First-principles data

With PBEsol, we obtain for Zn6TiLu5 [Immm] a K0 of 80 GPa.
With r2SCAN, we obtain for Fe2P [I4/mcm] a ΔHf of -0.1 eV per atom. Measurements on Fe2P (P-62m) find a formation enthalpy of -39 kcal/mol (298 K).
With PET-OMat-S (machine-learned potential), we obtain for ordered AgBS0.5Se1.5 [P1] (ordered, space group P1, 42% unlike pairs) a ΔHf of -0.1 eV per atom.
Calculations on NbVO4 [Pmc21] with MACE-MPA-0 (machine-learned potential) yield a mean atomic volume of 13 Å³ per atom.
Calculations on CdHgZn6Te8 [Cm] with mBJ yield a calculated band gap Eg of 1.6 eV.
Calculations on SnIn2PtO6 [R3] with r2SCAN yield a mean atomic volume of 13 Å³ per atom.
Calculations on Sn3MoS5Se3 [Cm] with SevenNet-0 (machine-learned potential) yield a ΔHf of -0.4 eV per atom.
With r2SCAN, we obtain for zinc-blende CdSe [F-43m] (+1.5% uniaxial strain along [111]) a mean atomic volume of 29 Å³ per atom. Measurements on unstrained CdSe (P63mc) find a volume of 28.05 Å³/atom (diffraction).
Calculations on Al3Ga2N5 [I-4m2] with SevenNet-l3i5 (machine-learned potential) yield a mean atomic volume of 11 Å³ per atom.
With r2SCAN, we obtain for Mo5VSi2 [P-4m2] a calculated band gap Eg of 0.0 eV.
With rVV10, we obtain for C6H4ClNO [P21] (+1% biaxial strain in the (100) plane) (remark: doubtful) a mh* (harmonic average over directions) of 2.314 m0.
Calculations on Zr2Ti3Ge4 [P21/c] (+0.8% biaxial strain in the (001) plane) with PBEsol yield a density of states within about 0.4 eV of the Fermi energy of 0.616 states/eV per atom, a strain energy Es of 1.678 meV/atom and a half-trace of the in-plane stress tensor (compression negative) of 2.464 GPa.
With PET-MAD-S 1.6 (machine-learned potential), we obtain for Ruddlesden–Popper Cd2K3F7 [I4/mmm] (remark: without LO-TO splitting) a maximum zone-center phonon frequency (no LO-TO splitting) of 461 1/cm.
Calculations on Sn5AuCo4 [P4/mmm] with BEEF-vdW yield a density of states within about 0.2 eV of the Fermi energy of 0.747 states/eV per atom, a spin polarization near EF of -42.39 % and a largest on-site spin moment of 0.713 μ_B.
With LDA+U, we obtain for Co3HoB2 [P6/mmm] a largest on-site spin moment of 3.942 μ_B. When Co3HoB2 (phase not stated) is measured, the ordered moment is 5.08 μB (for Ho, 4.5 K, neutron diffraction).
With PBEsol, we obtain for Sr3Ca5Ni2S12 [R32] (-0.8% biaxial strain in the (11-20) plane) a strain energy Es of 0.913 meV/atom and a half-trace of the in-plane stress tensor (compression negative) of -0.773 GPa.